Calculated properties

compound & symmetry & case & functional & remark & result & expt. \\
\hline
BaPbZr2O6 & Pmm2 & +3% biaxial strain in the (100) plane, other dimensions held & MACE-MPA-0 (machine-learned potential) & - & strain energy 23.00 meV per atom; mean in-plane stress σ$_{∥}$ (positive = tensile) 7.046 GPa & - \\
Al$_{6}$P$_{5}$As & P3m1 & - & GFN1-xTB (tight binding) & - & C44 31.47 GPa; Poisson's ratio (Voigt–Reuss–Hill average) 0.278; calculated Vickers hardness (empirical relation) 5.442 GPa; speed of sound (longitudinal, polycrystalline) 6.812 km s⁻¹; transverse wave speed c$_{T}$ in a polycrystalline solid 3.779 km s⁻¹; elastic-constant Debye temperature T$_{D}$ 450.9 K & - \\
AlSc$_{3}$LuN$_{5}$ & R3m & - & r2SCAN & doubtful: it includes the strain energy of another functional's geometry & E$_{form}$ -2.0 eV atom⁻¹ & - \\
Mn$_{2}$Sr$_{2}$O$_{5}$ & Pbam & in the ferromagnetic phase & r2SCAN & - & magnetic moment per atom 0.9 μB/atom & - \\
oxygen & P3$_{2}$21 & - & rev-vdW-DF2 & - & atomic volume 12 Å³ per atom & - \\
Ga4AlAs5 & Imm2 & - & SevenNet-0 (machine-learned potential) & - & E$_{form}$ -0.4 eV atom⁻¹ & - \\
VWS4 & R3m & - & PBE+D3(BJ) & - & density of states within about 0.2 eV of the Fermi energy 0.340 states/eV per atom; DOS spin polarization near E$_{F}$ -36.51 %; maximum local spin moment 0.643 μ_B & - \\
VK$_{2}$CsF$_{7}$ & P4/mbm & - & PBE+U & - & magnetic moment per atom 0.1 μB/atom & - \\
MoSTe & R3m & (0001) plane strained biaxially by -3% & GW (G0W0 from PBE) & - & theoretical energy band gap 0.8 eV & - \\
InAl2N3 & Immm & - & LDA & - & atomic volume 10 Å³ per atom & - \\
FeTiO$_{3}$ & Cmcm & - & PBE & - & unit-cell parameter a 2.884 angstrom; lattice parameter b 9.462 angstrom; unit-cell parameter c 7.256 angstrom; density 5.089 g cm⁻³; mean nearest-neighbour distance 2.010 angstrom; shortest distance between iron and a neighbouring atom 2.102 angstrom & FeTiO3 (ilmenite, R-3): density 4.8 g/cm³ (specific gravity) \\
PtCoSi$_{2}$ & Pmc2$_{1}$ & (001) plane strained biaxially by +2.25% & vdW-DF-cx & - & theoretical energy band gap 0.0 eV & - \\
AlGaInSb$_{3}$ & P3m1 & ε_[1$\bar{1}$00] = -2%, uniaxial & PET-MAD-S 1.6+D3(BJ) (machine-learned potential) & - & atomic volume 30 Å³ per atom & - \\
In$_{7}$NP$_{3}$As$_{3}$ & Imm2 & (001) plane strained biaxially by -0.75% & SevenNet-l3i5+D3(BJ) (machine-learned potential) & - & atomic volume 25 Å³ per atom & - \\
SnAg$_{2}$BaS$_{4}$ & I222 & - & PBE & - & atomic volume 26 Å³ per atom & volume 24.78 Å³/atom (diffraction) \\
Zr$_{2}$PbCaO$_{6}$ & P4/mmm & - & PBE & - & atomic volume 14 Å³ per atom & - \\
ordered Cd$_{0.5}$Zn$_{0.5}$O & P4mm & cell parameters taken from CdSnO$_{2}$ & rVV10 & - & mean nearest-neighbour distance 2.145 angstrom; average of the 4 shortest interatomic distances from the Zn site 2.096 angstrom & - \\
MoSnS$_{4}$ & P3m1 & - & rev-vdW-DF2 & - & unit-cell parameter a 3.472 angstrom; unit-cell parameter c 11.72 angstrom; density 4.652 g cm⁻³; mean nearest-neighbour distance 2.502 angstrom & - \\
Sc2AlBN4 & Cm & - & AM05 & doubtful & hole effective mass m$_{h}$* harmonically averaged over directions 0.910 m_0 & - \\
SnTiPbSrO$_{6}$ & P4/nmm & - & MACE-MPA-0 (machine-learned potential) & - & E$_{form}$ -2.4 eV atom⁻¹ & - \\
ordered Hf$_{0.25}$Zr$_{0.75}$C & Pm$\bar{3}$m & ε_[111] = -2%, uniaxial & r2SCAN & - & atomic volume 13 Å³ per atom & - \\
rock-salt CsF & Fm-3m & - & PBE+D3 & - & atomic volume 29 Å³ per atom & volume 27.11 Å³/atom (diffraction) \\
VCsO$_{2}$F$_{2}$ & Pnma & - & r2SCAN & - & maximum local spin moment 0.000 μ_B & - \\
CrHfNO & R3m & cell parameters taken from HfTiNO & PBE & - & magnetic moment per atom 0.5 μB/atom & - \\